Calculated properties

r2SCAN+D3(BJ)-ATM+SOC run on Mo6B3C (space group Amm2) finished: average volume per atom = 11 Å³/atom
PET-MAD-S 1.6 (machine-learned potential) run on Ca6Se3O2 (space group C2/m, No. 12), +0.5% equibiaxial strain in (001) finished: average volume per atom = 23 Å³/atom
MACE-MPA-0 (machine-learned potential) run on ordered In0.5Ga1.5Ge2O7 (space group R-3m, No. 166) finished: average volume per atom = 10 Å³/atom
SOGGA11 run on VTiB2 (space group Amm2, No. 38), under 10 GPa finished: average volume per atom = 10 Å³/atom
LDA run on Ti6Si2C (space group P-62m, No. 189) finished: average volume per atom = 13 Å³/atom
r2SCAN+D3(BJ)-ATM run on Na2ScPS4 (space group P2/m, No. 10) finished: average volume per atom = 19 Å³/atom
r2SCAN run on Hf3NbRh2 (space group P4/mmm) finished: average volume per atom = 18 Å³/atom
PET-OMat-S (machine-learned potential) run on Zr2Al (space group Amm2, No. 38) finished: average volume per atom = 21 Å³/atom
r2SCAN run on TiZn5 (space group P2/m, No. 10) finished: average volume per atom = 14 Å³/atom
PET-OMat-S (machine-learned potential) run on WRu3O8 (space group Immm, No. 71) finished: average volume per atom = 11 Å³/atom
r2SCAN+D3(BJ)+SOC run on PtS2 (space group P6_3mc, No. 186) finished: average volume per atom = 19 Å³/atom [lab value: PtS2 (P-3m1): volume 18.26 Å³/atom (diffraction)]
SOGGA run on RuCo4Al5 (space group P4/mmm, No. 123) finished: average volume per atom = 12 Å³/atom
r2SCAN run on TiRh2Al (space group Fm-3m, No. 225) finished: average volume per atom = 14 Å³/atom
r2SCAN+D3(BJ)+SOC run on Cs2ZrCl6 (space group P-3m1, No. 164), +0.5% axial strain in the [1-100] direction finished: average volume per atom = 30 Å³/atom [lab value: unstrained Cs2ZrCl6 (Fm-3m): volume 31.31 Å³/atom (diffraction)]
HSE12 run on Ti4Ta4CrMo (space group P-1, No. 2) finished: average volume per atom = 17 Å³/atom
PBEsol run on c-BP finished: average volume per atom = 12 Å³/atom [lab value: volume 11.77 Å³/atom (diffraction)]